Computed values

Ga2Al2SbAs3 (Amm2), +0.75% uniaxial strain along [010]; BLYP+D3(BJ); volume 24.6 Å³ per atom
aluminum tantalate (Cm), on the lattice of VTaO4; PBE+U (remark: doubtful); mean electron mass 2.34 electron masses
HfTi6N7 (C2/m), -2.4% uniaxial strain along [001]; PBE; calculated band gap 0.00 eV
Hf3Al3C5 (P6_3/mmc); r2SCAN; energy of formation -0.76 eV per atom
silver copper sulfide (Cmcm), +2.4% uniaxial strain along [100]; MS2; calculated smallest direct gap 0.688 eV [measured: unstrained AgCuS (room-temperature orthorhombic (beta), Cmc21): band gap 0.9 eV (optical diffuse reflectance)]
InAg4Cd2Sn (R-3m); LDA; density of states within about 0.2 eV of the Fermi level 0.267 states/eV per atom
CuAl (Pm-3m); LDA (remark: without LO-TO splitting); top optical phonon 269 cm⁻¹
Mg3Zn (Pm-3m); PBEsol; lowest optical phonon at the zone centre (negative if imaginary) 120.5 cm⁻¹
VTaWC3 (P3m1); SevenNet-l3i5 (machine-learned potential); bulk modulus 300 GPa
SnGe (P63/mmc); PBE; lattice constant a 4.100 Å; lattice constant c 6.903 Å; density 6.322 g/cm³; mean distance to the nearest neighbour 2.930 Å
TeP2 (P6_3/mmc); PBE; calculated band gap 0.00 eV
CuZnO2 (C2/m); r2SCAN+D3(BJ); calculated band gap 0.00 eV
GaAlNAs (Pmm2), -1% uniaxial strain along [001]; PBEsol; volume 16.0 Å³ per atom
LiFeTiO4 (C2); r2SCAN (remark: doubtful: it includes the strain energy of another functional's geometry); energy of formation -2.53 eV per atom
TiBiFe2O6 (C2/m); PBEsol (remark: not the ground state); mean distance from the Ti site to its 6 nearest neighbours 2.234 Å
hcp Ge (P63/mmc); PBEsol (remark: doubtful); mean Fermi velocity 13.71 10⁵ m/s
TiGe3O8 (C2/m); PBE; hole mass (harmonic mean over directions) 1.537 m_e
SnSi3O8 (Immm), +3% biaxial strain in the (010) plane; PBEsol; volume 9.4 Å³ per atom
AgLiCl2 (R-3m); HSE06@PBE; calculated band gap 4.14 eV
Nb3As (Pm-3n), +3.38% shear strain between [001] and [110]; PBEsol; energy relative to the unstrained cell 5.317 meV/atom; shear stress 3.017 GPa
FeNiCdZn (Pmm2), -2.4% biaxial strain in the (001) plane; PBE; volume 14.1 Å³ per atom
hexagonal lanthanum oxide (P-3m1), -1.5% biaxial strain in the (11-20) plane; MACE-MPA-0 (machine-learned potential); energy relative to the unstrained cell 3.141 meV/atom; mean in-plane stress, positive in tension -2.052 GPa
CdTiO2Te (P4/mmm); optB86b-vdW; volume 17.6 Å³ per atom
PbSiGe2 (P-4m2), -0.5% biaxial strain in the (001) plane; rev-vdW-DF2; volume 26.8 Å³ per atom